Task: estimate the DFT (r2SCAN) result for Mn1 Rh9 W2 [P4/mmm, no. 123].
Answer: magnetic moment per atom 0.32 μB/atom

Task: estimate the DFT (r2SCAN) result for Ir2 Pt6 Rh1 [Fmmm, no. 69].
Answer: magnetic moment per atom 0.41 μB/atom

Task: estimate the r²SCAN+rVV10 result for Cl6 Na1 Pu1 Sc1 [P-31c, no. 163].
Answer: magnetic moment per atom 0.67 μB/atom

Q: What does r²SCAN+U give for Co1 Cr1 Li2 O4 [P2/m, no. 10]?
A: The magnetic moment per atom is 0.00 μB/atom.

Q: What does r²SCAN+U give for Ba2 Ni1 O6 Re1 [Fm-3m, no. 225]?
A: The magnetic moment per atom is 0.30 μB/atom.
Experiment gives it a saturation moment per atom of 0.1 μB.

Task: estimate the r²SCAN+U result for Co1 Mg14 Mn1 O16 [Pmmm, no. 47].
Answer: magnetic moment per atom 0.00 μB/atom

Task: estimate the r²SCAN+U+rVV10 result for Br3 Mn1 Na1 [R-3, no. 148].
Answer: magnetic moment per atom 0.00 μB/atom

Task: estimate the DFT (r2SCAN) result for Co1 Cu3 Pd6 [P21/m, no. 11].
Answer: magnetic moment per atom 0.00 μB/atom

Q: What does DFT (r2SCAN) give for In5 Ti1 Zr6 [P2/m, no. 10]?
A: The magnetic moment per atom is 0.00 μB/atom.

Q: What does DFT (r2SCAN) give for Ac2 Li1 O6 Rh1 [C2/m, no. 12]?
A: The magnetic moment per atom is 0.20 μB/atom.

Q: What does DFT (r2SCAN) give for B4 Cr1 Mn1 [Immm, no. 71]?
A: The magnetic moment per atom is 0.00 μB/atom.

Task: estimate the DFT (r2SCAN) result for V1 Zr1 [P4/nmm, no. 129].
Answer: magnetic moment per atom 0.00 μB/atom

Task: estimate the r²SCAN+U+rVV10 result for NaCuPuCl6 [P-31c].
Answer: magnetic moment per atom 0.44 μB/atom

Task: estimate the r²SCAN+U+rVV10 result for Br6 Li1 Mn1 Sr1 [P312, no. 149].
Answer: magnetic moment per atom 0.44 μB/atom

Task: estimate the DFT (r2SCAN) result for Ga1 La4 Sn3 [Pmm2, no. 25].
Answer: magnetic moment per atom 0.00 μB/atom

Task: estimate the DFT (r2SCAN) result for Pt3 Rh1 [P4/mmm, no. 123].
Answer: magnetic moment per atom 0.51 μB/atom

Q: What does DFT (r2SCAN) give for Eu1 Ga2 O12 Se4 [P2/m, no. 10]?
A: The magnetic moment per atom is 0.37 μB/atom.

Q: What does r²SCAN+U give for O9 Tl1 U3 [Cmmm, no. 65]?
A: The magnetic moment per atom is 0.00 μB/atom.

Q: What does r²SCAN+U give for C1 Co1 K1 O7 P1 [P-1, no. 2]?
A: The magnetic moment per atom is 0.09 μB/atom.

Q: What does r²SCAN+rVV10 give for Fe3 Ir1 Si4 Sr4 [Pm, no. 6]?
A: The magnetic moment per atom is 0.00 μB/atom.

Q: What does DFT (r2SCAN) give for CrCo5P [P4/mmm]?
A: The magnetic moment per atom is 0.27 μB/atom.

Q: What does r²SCAN+rVV10 give for CsYbS2 [R-3m]?
A: The magnetic moment per atom is 0.00 μB/atom.

Task: estimate the DFT (r2SCAN) result for FePd3Pt4 [C2/m].
Answer: magnetic moment per atom 0.74 μB/atom

Q: What does DFT (r2SCAN) give for C6 Ga1 Mn22 [P-1, no. 2]?
A: The magnetic moment per atom is 0.00 μB/atom.

Task: estimate the r²SCAN+rVV10 result for Fr2NaPuI6 [Fm-3m].
Answer: magnetic moment per atom 0.00 μB/atom

Q: What does DFT (r2SCAN) give for Y2AuB2 [Cmmm]?
A: The magnetic moment per atom is 0.05 μB/atom.

Q: What does r²SCAN+U+rVV10 give for Br2 Ca1 Cu1 O2 Sr1 [I4mm, no. 107]?
A: The magnetic moment per atom is 0.00 μB/atom.

Task: estimate the r²SCAN+rVV10 result for MnAuSe2 [Ibam].
Answer: magnetic moment per atom 0.00 μB/atom

Q: What does DFT (r2SCAN) give for cubic Laves phase GdRh2?
A: The magnetic moment per atom is 2.34 μB/atom.
In the lab, GdRh2 (Fd-3m) shows a saturation moment per atom of 2.343 μB (magnetisation in fields up to 50 kOe).

Task: estimate the DFT (r2SCAN) result for Fe1 Nb1 Rb1 Se3 [P21/m, no. 11].
Answer: magnetic moment per atom 0.00 μB/atom

Q: What does DFT (r2SCAN) give for Ag9 Ti1 [C2/m, no. 12]?
A: The magnetic moment per atom is 0.00 μB/atom.

Task: estimate the DFT (r2SCAN) result for Ge1 Ru2 Zn1 [P4/mmm, no. 123].
Answer: magnetic moment per atom 0.16 μB/atom